Calculated properties

monoclinic LaLuBiO2 (C2/m, #12) | r²SCAN+rVV10, from the Fermi surface | directionally averaged Drude plasma energy: 4.36 eV
rhombohedral Pd3Tl2S2 (R-3m, #166) | DFT-r2SCAN | net magnetic moment μ: 0.00 μ_B/atom
orthorhombic CuMg3O4 (Cmmm, #65) | DFT-r2SCAN | mean atomic volume: 9.4 Å3/atom
2H-niobium(IV) sulfide, no spin | DFT-r2SCAN | mean atomic volume: 20.2 Å3/atom
trigonal lithium zirconium nitride (Li2ZrN2) (P-3m1, #164) | r²SCAN, at 300 K with vibrations | phonon-corrected volume V at 300 K from the r2SCAN meta-GGA: 10.29 Å3/atom
rocksalt thorium monoarsenide | DFT-r2SCAN | mean atomic volume: 27.2 Å3/atom [experiment: volume = 26.62 Å³/atom (diffraction)]
trigonal HgSb2O6 (P-31m, #162) | DFT-HSE06 | calculated Eg^dir: 2.99 eV | theoretical density: 7.50 g/cm^3 | decomposition energy ΔEd (compound minus competing phases): -34 meV atom⁻¹
monoclinic TlAu(SeO4)2 (C2/m, #12) | r²SCAN+rVV10 | net magnetic moment μ: 0.00 μ_B/atom
AuAlO2 (R-3m) | G0W0@r²SCAN (with r²SCAN's spin-orbit coupling added) | calculated smallest direct gap from G0W0 with spin-orbit coupling: 2.50 eV | smallest vertical gap minus band gap by single-shot GW including spin-orbit effects: 0.79 eV
LiPdH2 (P4/mmm) | DFT-PBEsol | ΔHf: -0.41 eV/atom
cubic niobium(II) oxide (NbO) (Pm-3m, #221) | r²SCAN, from the optical spectrum | ħω_p (Drude): 5.38 eV
monoclinic Cs4ZnGe3Cl12 (Cm, #8) | r²SCAN+rVV10 | ΔHf: -1.66 eV/atom